1. BaTeSe [Cc]: HSE06 calculated least direct gap 1.28 eV, calculated band gap with spin-orbit coupling 1.17 eV, calculated least direct gap with spin-orbit coupling 1.23 eV
2. K₅RbF₆ [C2/m]: r2SCAN electron effective mass 0.54 m_e
3. C₄H₈I₂N₄Zn [P2₁/c]: r²SCAN+rVV10 formation energy -0.19 eV/atom
4. C₁₅H₁₁NO₃ [P1̄]: r²SCAN+rVV10 shifted to the HSE06 gap refractive index at 589 nm (at 28° from b) 1.54, refractive index at 589 nm (at 21° from a) 2.01, refractive index at 589 nm (at 36° from c) 2.32
5. Bi₄U₃ [I4̄3d]: r²SCAN+rVV10 calculated band gap 0.00 eV
6. CdIn2F4 [I4/mmm]: r²SCAN+rVV10 hole mass (in the ab plane) 1.2 m_e, hole mass (along c) 0.29 m_e
7. In2HfBr6 [R-3]: r²SCAN+rVV10 formation energy -1.24 eV/atom
8. Pt₃Nb₅O [P6₃/mcm]: r2SCAN calculated band gap with spin-orbit coupling 0.00 eV [experiment: band gap 0 eV (a metal, no gap)]
9. IrPdSr₃O₆ [C2/c]: r2SCAN largest spin moment within a sphere 0.45 μB, mean spin splitting in the top 1 eV of filled states 0.021 eV, mean spin splitting in the bottom 1 eV of empty states 0.009 eV, best other order less best altermagnet 0.3 meV per magnetic atom
10. V₃FeZn₂O₈ [R3̄m]: r²SCAN+U shifted to the HSE06 gap refractive index at long wavelengths 2.23, electronic permittivity 4.97, refractive index at 589 nm 2.52, birefringence at long wavelengths 0.058, birefringence at 589 nm 0.177, onset of direct absorption at 1 per μm 2.34 eV
11. C6H11O5N [P1]: r²SCAN+rVV10 mean Bader basin volume (C) 6.3 Å³, mean Bader basin volume (H) 4.1 Å³, mean Bader basin volume (O) 16.3 Å³, mean Bader basin volume (N) 10.7 Å³
12. ReRb₂H₉ [P6̄2m]: r²SCAN shifted to the HSE06 gap refractive index at long wavelengths 1.69, electronic permittivity 2.87, refractive index at 589 nm 1.72, birefringence at long wavelengths 0.006, birefringence at 589 nm 0.006, Abbe number 39
13. CoNi3 [P4/nmm]: r2SCAN magnetisation 1.10 T, spin polarisation at Fermi level -73 % [experiment: Co0.25Ni0.75 (alloy, fcc, Fm-3m): saturation moment per atom 0.876 μB (298 K)]
14. ThBi2 [P4/nmm]: r²SCAN+rVV10 interband ε2 (3 eV) 17, interband ε2 (5 eV) 11
15. Ca₃Na₂Br₆Cl₂ [R3̄m]: r²SCAN+rVV10 electron density of states mass 0.40 m_e, effective density of conduction states at 300 K 6.3e+18 per cm³, distance to the next conduction band 0.10 eV, hole mass 3.7 m_e, hole density of states mass 7.6 m_e, effective density of valence states at 300 K 5.3e+20 per cm³
16. SnPt₅Mn [P4/mmm]: r2SCAN resistivity times mean free path along worst axis 17.9 ×10⁻¹⁶ Ω m², spin polarisation of current 34 %